Calculations on ZrSrSi2O7 (space group P21/c, monoclinic) (evaluated at temperature T = 300 K) with r2SCAN yield a frequency below which heat is carried in 100 nm grains (50%) of 64 cm-1 and a frequency below which heat is carried in 100 nm grains (90%) of 212 cm-1.
With r²SCAN + spin-orbit coupling, we obtain for holes in the valence band of In2CdSiAs4 (space group I-42m, tetragonal) (remark: The undoped crystal's own electrons and holes change the coefficient by 10 μV/K or more up to 10¹⁹ per cm³ at 900 K, and the second set's often at heavier doping and lower temperature too. Those values hang on the gap, and on giving electrons and holes the same relaxation time. r2SCAN usually makes a gap too narrow. HSE06 gives these bands a gap of 0.94 eV) a Seebeck coefficient at 900 K (doping 1e+18 per cm³) of 170 μV/K, a Seebeck coefficient at 900 K (doping 1e+19 per cm³) of 463 μV/K, a Seebeck coefficient at 900 K (doping 1e+20 per cm³) of 283 μV/K and a Seebeck coefficient at 900 K (doping 1e+21 per cm³) of 125 μV/K.
In the lab, MnBaO3 (P63cm) shows a highest zone-centre phonon of 661 cm⁻¹ (at 10 K, by Raman scattering, on a polycrystal). With r²SCAN+U, we obtain for low-temperature 2H-MnBaO3 (remark: without LO-TO splitting) a highest zone-center phonon of 669 cm⁻¹.
Calculations on electrons in Cs2PdI2Cl4 (space group I4/mmm) with r²SCAN + spin-orbit coupling (remark: The undoped crystal's own electrons and holes change the coefficient by 10 μV/K or more up to 10¹⁹ per cm³ at 900 K, and the second set's often at heavier doping and lower temperature too. Those values hang on the gap, and on giving electrons and holes the same relaxation time. r2SCAN usually makes a gap too narrow. HSE06 gives these bands a gap of 1.30 eV) yield a Seebeck coefficient at 300 K (doping 1e+18 per cm³) of -467 μV/K, a Seebeck coefficient at 300 K (doping 1e+19 per cm³) of -275 μV/K, a Seebeck coefficient at 300 K (doping 1e+20 per cm³) of -126 μV/K and a Seebeck coefficient at 300 K (doping 1e+21 per cm³) of -28 μV/K.
Calculations on electrons in Sr4MgRe2O12 (space group R-3m) with r²SCAN + spin-orbit coupling yield a Seebeck coefficient at 600 K (doping 1e+18 per cm³) of -779 μV/K, a Seebeck coefficient at 600 K (doping 1e+19 per cm³) of -580 μV/K, a Seebeck coefficient at 600 K (doping 1e+20 per cm³) of -382 μV/K and a Seebeck coefficient at 600 K (doping 1e+21 per cm³) of -185 μV/K.
Calculations on BiSbTe3 (space group P2/m) (at 300 K) with r²SCAN+rVV10 yield a median speed (heat carriers along the worst direction) of 0.71 km/s and a median lifetime (heat carriers along the worst direction) of 45 ps.
With r²SCAN + spin-orbit coupling, we obtain for holes in the valence band of MgCu2SiTeSe3 (space group Cm, monoclinic) (remark: The undoped crystal's own electrons and holes change the coefficient by 10 μV/K or more up to 10¹⁸ per cm³ at 900 K, and the second set's often at heavier doping and lower temperature too. Those values hang on the gap, and on giving electrons and holes the same relaxation time. r2SCAN usually makes a gap too narrow. HSE06 gives these bands a gap of 1.70 eV) a Seebeck coefficient at 300 K (doping 1e+18 per cm³) of 484 μV/K, a Seebeck coefficient at 300 K (doping 1e+19 per cm³) of 293 μV/K, a Seebeck coefficient at 300 K (doping 1e+20 per cm³) of 147 μV/K and a Seebeck coefficient at 300 K (doping 1e+21 per cm³) of 83 μV/K.
With r²SCAN+rVV10, we obtain for C7H7MnN7O (space group Cc, monoclinic) a mean phonon frequency (Mn) of 175 cm-1, a mean phonon frequency (C) of 851 cm-1, a mean phonon frequency (O) of 496 cm-1, a mean phonon frequency (N) of 642 cm-1 and a mean phonon frequency (H) of 1643 cm-1.
Calculations on Sn2MgO5 (space group Cmcm, orthorhombic) with r2SCAN (remark: without LO-TO splitting) yield a highest zone-center phonon of 754 cm⁻¹.
With r2SCAN, we obtain for ZnPb2F6 (space group P42/ncm, tetragonal) (remark: has imaginary modes) an electronic permittivity of 3.19, a refractive index of 1.79, a birefringence of 0.042, a reflectance below the gap of 0.080, an electronic polarisability of 12.8 Å³ per formula unit and a highest polar longitudinal frequency of 482 cm-1.
Calculations on Sr2BaSi3O9 (space group P-1, triclinic) (evaluated at temperature T = 600 K) with r2SCAN yield a lattice thermal conductivity (a) of 1.0 W/(m K), a lattice thermal conductivity (b) of 1.0 W/(m K) and a lattice thermal conductivity (c) of 1.0 W/(m K).
Calculations on electrons in the conduction band of HgAg2GeSe2S2 (space group Fmm2, orthorhombic) with r²SCAN + spin-orbit coupling (remark: The undoped crystal's own electrons and holes change the coefficient by 10 μV/K or more up to 10¹⁸ per cm³ at 600 K and up to 10¹⁹ at 900 K, and the second set's often at heavier doping and lower temperature too. Those values hang on the gap, and on giving electrons and holes the same relaxation time. r2SCAN usually makes a gap too narrow. HSE06 gives these bands a gap of 0.82 eV) yield a Seebeck coefficient at 300 K (doping 1e+18 per cm³) of -168 μV/K and a Seebeck coefficient at 300 K (doping 1e+19 per cm³) of -60 μV/K.
With r²SCAN+rVV10, we obtain for Ba2ZrTe2S2 (space group I4/mmm) (at 300 K) a cubic forces at classical thermal displacements percent of harmonic of 18, a four phonon percent of heat carrying phonons scattering of 13 and a tunnelling percent of conductivity of 8.
Calculations on electrons in the conduction band of YSiF7 (space group P21, monoclinic) with HSE06 + spin-orbit coupling (remark: The electrons are so heavy that they may hop rather than move in bands, which the calculation assumes) yield a Seebeck coefficient at 600 K (doping 1e+18 per cm³) of -776 μV/K, a Seebeck coefficient at 600 K (doping 1e+19 per cm³) of -577 μV/K, a Seebeck coefficient at 600 K (doping 1e+20 per cm³) of -379 μV/K and a Seebeck coefficient at 600 K (doping 1e+21 per cm³) of -180 μV/K.
With r²SCAN + spin-orbit coupling, we obtain for AlCuTeS (space group Cc, monoclinic) a undoped Seebeck coefficient (best conducting, 900 K) of -269 μV/K, a undoped Seebeck coefficient (second, 900 K) of -630 μV/K and a undoped Seebeck coefficient (third, 900 K) of -775 μV/K.
Calculations on SnZnBa2S5 (space group Cmc21, orthorhombic) (evaluated at temperature T = 300 K) with r²SCAN+rVV10 yield a frequency below which heat is carried (50%) of 33 cm-1 and a frequency below which heat is carried (90%) of 93 cm-1.
Calculations on holes in the valence band of spinel Al2ZnSe4 with r²SCAN + spin-orbit coupling yield a highest power factor over relaxation time (300 K) of 35 ×10¹⁰ W/(m K² s), a highest power factor over relaxation time (600 K) of 60 ×10¹⁰ W/(m K² s) and a highest power factor over relaxation time (900 K) of 74 ×10¹⁰ W/(m K² s).
Calculations on K2PbO6H6 (space group R-3, rhombohedral) (evaluated at temperature T = 300 K) with r2SCAN yield a lattice thermal conductivity within one 100 nm grain (a) of 1.6 W/(m K), a lattice thermal conductivity within one 100 nm grain (b) of 1.6 W/(m K) and a lattice thermal conductivity within one 100 nm grain (c) of 2.0 W/(m K).
Calculations on Mg2EuSb2 (space group P-3m1, trigonal) (evaluated at temperature T = 600 K) with r²SCAN+rVV10 yield a median free path (heat carriers) of 19 nm, a median speed (heat carriers) of 1.8 km/s and a median lifetime (heat carriers) of 11 ps.
Calculations on GeP2Se6 (space group R3, rhombohedral) with r²SCAN+rVV10 and r²SCAN yield a strongest infrared line of 424 cm-1, a strongest infrared line's intensity of 795 km/mol, a total infrared intensity of 2155 km/mol and a highest polar longitudinal frequency of 471 cm-1.
Calculations on Na2SeO3 (space group P21/c) with r2SCAN yield a highest polar longitudinal frequency of 811 cm-1.
Calculations on the inner-shell 3d electrons of As atoms in alpha-As2Te3 (reference: arsenic, in space group 166) with r2SCAN yield a binding energy from the valence band top of 41.42 eV, a binding energy shift of -0.28 eV, an initial state part of the shift of -0.22 eV and a screening part of the shift of -0.07 eV.
Calculations on MgCaSrAsP (space group Cmc21, orthorhombic) with r²SCAN+rVV10 yield a spontaneous polarisation of 20.9 μC/cm², a switching barrier upper bound of 59.8 meV/atom, a polar well depth upper bound of 59.8 meV/atom, an ideal switching field upper bound of 29.5 MV/cm and a non-polar reference's energy above the crystal of 59.8 meV/atom.
With r²SCAN+rVV10 and r²SCAN, we obtain for Sr3Sb2Te2S4 (space group R-3m) a strongest infrared line of 179 cm-1, a strongest infrared line's intensity of 1496 km/mol, a total infrared intensity of 6410 km/mol and a highest polar longitudinal frequency of 292 cm-1.
With r²SCAN + spin-orbit coupling, we obtain for holes in the valence band of HoOCl (space group P4/nmm, tetragonal) a Seebeck coefficient at 600 K (doping 1e+18 per cm³) of 776 μV/K, a Seebeck coefficient at 600 K (doping 1e+19 per cm³) of 578 μV/K, a Seebeck coefficient at 600 K (doping 1e+20 per cm³) of 385 μV/K and a Seebeck coefficient at 600 K (doping 1e+21 per cm³) of 213 μV/K.
Calculations on CuCeCsS3 (space group Cmcm, orthorhombic) with r²SCAN+rVV10 yield a calculated band gap of 0.85 eV.
With r2SCAN, we obtain for Ba3CaF8 (space group I4/mmm) (at 300 K) a frequency below which heat is carried (50%) of 40 cm-1 and a frequency below which heat is carried (90%) of 108 cm-1.
Calculations on Ta3Bi2S6 (space group P63/mcm, hexagonal) with r2SCAN yield a mean phonon frequency (Bi) of 64 cm-1, a mean phonon frequency (Ta) of 145 cm-1 and a mean phonon frequency (S) of 311 cm-1.
Calculations on holes in the valence band of TiSrSiO5 (space group C2/c, monoclinic) with HSE06 + spin-orbit coupling yield a Seebeck coefficient at 900 K (doping 1e+18 per cm³) of 845 μV/K, a Seebeck coefficient at 900 K (doping 1e+19 per cm³) of 647 μV/K, a Seebeck coefficient at 900 K (doping 1e+20 per cm³) of 449 μV/K and a Seebeck coefficient at 900 K (doping 1e+21 per cm³) of 252 μV/K.
With r²SCAN+U+rVV10, we obtain for VHfBr6 (space group P-31m, trigonal) (evaluated at temperature T = 300 K) a median speed (heat carriers along the worst direction) of 0.80 km/s and a median lifetime (heat carriers along the worst direction) of 11 ps.
Calculations on electrons in the conduction band of Na6S2O8ClF (space group Fm-3m, cubic) with r²SCAN + spin-orbit coupling yield a Seebeck coefficient at 600 K (doping 1e+18 per cm³) of -507 μV/K, a Seebeck coefficient at 600 K (doping 1e+19 per cm³) of -311 μV/K and a Seebeck coefficient at 600 K (doping 1e+20 per cm³) of -134 μV/K.
Calculations on holes in the valence band of PtZnY2O6 (space group P21/c, monoclinic) with r²SCAN + spin-orbit coupling yield a Seebeck coefficient at 600 K (doping 1e+18 per cm³) of 721 μV/K, a Seebeck coefficient at 600 K (doping 1e+19 per cm³) of 522 μV/K, a Seebeck coefficient at 600 K (doping 1e+20 per cm³) of 326 μV/K and a Seebeck coefficient at 600 K (doping 1e+21 per cm³) of 138 μV/K.